Calculations on K2TeS2 (space group Cmc21, no. 36) (lattice parameters set to Rb2TeS2 values) with HISS yield a calculated band gap Eg of 2.31 eV.
With WC, we obtain for CrMo2Ti (space group P4/mmm, no. 123) a DOS within ~0.2 eV of EF of 0.769 states/eV per atom and an average electron speed at the Fermi level of 5.172 10⁵ m/s.
Calculations on Sn3SSe5 (space group P3m1) with optPBE-vdW yield a hole conductivity effective mass (directional harmonic mean) of 0.557 m₀.
With LDA (VWN), we obtain for CaGa2SiN4 (space group I-42m) (at 12 GPa) a calculated smallest valence-to-conduction band gap at the same k-point of 2.338 eV.
Calculations on ilmenite-type zinc metagermanate (biaxial ε∥ = -2.4%, (0001) plane) with DFT (PBEsol) yield a total (electronic + ionic) dielectric constant of 13.8.
With DFT (r2SCAN), we obtain for BiAlO3 (space group Cm) an E_form of -2.27 eV atom⁻¹.
With hybrid DFT (HSE06), we obtain for LaInRb2I6 (space group R3, no. 146) (P = 1 GPa) a calculated smallest valence-to-conduction band gap at the same k-point of 3.219 eV.
Measurements on LuVO4 (I41/amd) find a volume of 12.80 Å³/atom (298 K, diffraction). Calculations on zircon lutetium vanadate with DFT (r2SCAN) yield a volume of 12.7 Å3/atom.
Calculations on ZnAg2Ti (space group I4/mmm, no. 139) with DFT (r2SCAN) yield a basal-plane ρλ of 15.14 10⁻¹⁶ Ω m² and a ρ0λ along c of 14.93 10⁻¹⁶ Ω m².
With r²SCAN-L, we obtain for Nb2Si (space group P-62m, no. 189) an E_form of -0.48 eV atom⁻¹.
Calculations on CuPt6Sb (space group Fm-3m, no. 225) with hybrid DFT (HSE06) yield a lowest zone-center optical phonon frequency (negative if imaginary) of 13.78 cm^-1.
With DFT (PBEsol), we obtain for Sn2Cu2Sr (space group C2/m, no. 12) (uniaxial strain ε = +2% along [001]) a volume of 21.9 Å3/atom.
With DFT (PBEsol), we obtain for TlCaO6I (space group P312, no. 149) a calculated band gap Eg of 1.64 eV.
With HISS, we obtain for Na2NiZnO4 (space group P2/m) (remark: doubtful) a calculated band gap Eg of 1.84 eV.
With PET-OMat-S (machine-learned potential), we obtain for InCuPt2 (space group Fm-3m, no. 225) a volume of 15.9 Å3/atom.
Calculations on TiB (titanium monoboride) (space group P21/m, no. 11) with DFT (PBEsol) yield a DOS within ~0.4 eV of EF of 0.574 states/eV per atom and a max. Γ phonon freq. (computed cell) of 759.1 cm^-1.